First-principles data

Calculations on CsHgF2 (P4/nmm, #129) with DFT-HSE06 yield a computed band gap of 1.19 eV.
Calculations on Hf5C2 (R-3m, #166) with DFT-r2SCAN yield a computed band gap of 0.00 eV.
With DFT-r2SCAN, we obtain for Ir2Au3 (I4/mmm) a computed band gap of 0.00 eV.
With r²SCAN+rVV10, we obtain for Zn3Sb2P4 (Pc, #7) a computed band gap of 0.36 eV.
Calculations on GaTe3Cl4 (P1) with DFT-HSE06 yield a computed band gap of 1.71 eV.
Calculations on Ca2TaWO6 (P21/c) with DFT-HSE06 yield a computed band gap of 1.34 eV.
With r²SCAN+rVV10, we obtain for BiScSe3 (P6_3/mmc, #194) a computed band gap of 0.67 eV.
With r²SCAN+rVV10, we obtain for Cd3SnP2S2 (P3m1, #156) a computed band gap of 0.00 eV.
With DFT-r2SCAN, we obtain for Fe2SBr2 (C2/m) a computed band gap of 1.08 eV.
With DFT-HSE06, we obtain for Y2SnSe4 (Pmm2, #25) a computed band gap of 1.13 eV.
Calculations on SrCrF5 (P212121) with r²SCAN+U yield a computed band gap of 4.03 eV.
Calculations on Sm2Au9Al14 (I4/mmm, #139) with DFT-r2SCAN (remark: 4f levels left out) yield a computed band gap of 0.00 eV.
With DFT-HSE06, we obtain for Ba3CdZnSc2As2O5 (I-4m2, #119) a computed band gap of 1.56 eV.
With PBE0, we obtain for BeB2O4 (Pna2_1, #33) a computed band gap of 11.15 eV.
With DFT-r2SCAN, we obtain for Ga2WN4 (P-42m, #111) a computed band gap of 1.44 eV.
With DFT-HSE06, we obtain for Mn2PtTe (I4/mmm, #139) a computed band gap of 0.00 eV.
With DFT-HSE06, we obtain for HfGeTe3 (Pnma) a computed band gap of 0.56 eV.
Calculations on LiSr2FeN2 (P4_2/mnm, #136) with DFT-HSE06 yield a computed band gap of 1.33 eV.
With r²SCAN+rVV10, we obtain for molybdenum(VI) sulfide (P-1, #2) a computed band gap of 0.00 eV.
With DFT-HSE06, we obtain for Si3PCl (C2/m, #12) a computed band gap of 1.27 eV.
With DFT-r2SCAN, we obtain for LaCo4Ru (P-6m2) a computed band gap of 0.00 eV.
With r²SCAN+rVV10, we obtain for YBiS3 (C2, #5) (spin polarization neglected) a computed band gap of 0.90 eV.
Calculations on MgNiH4 (I4/mcm, #140) with DFT-HSE06 yield a computed band gap of 1.23 eV.
With DFT-r2SCAN, we obtain for iron monogermanide (Cmcm, #63) a computed band gap of 0.00 eV. When FeGe (hexagonal kagome (CoSn type), P6/mmm) is measured, the band gap is 0 eV (metallic, no gap).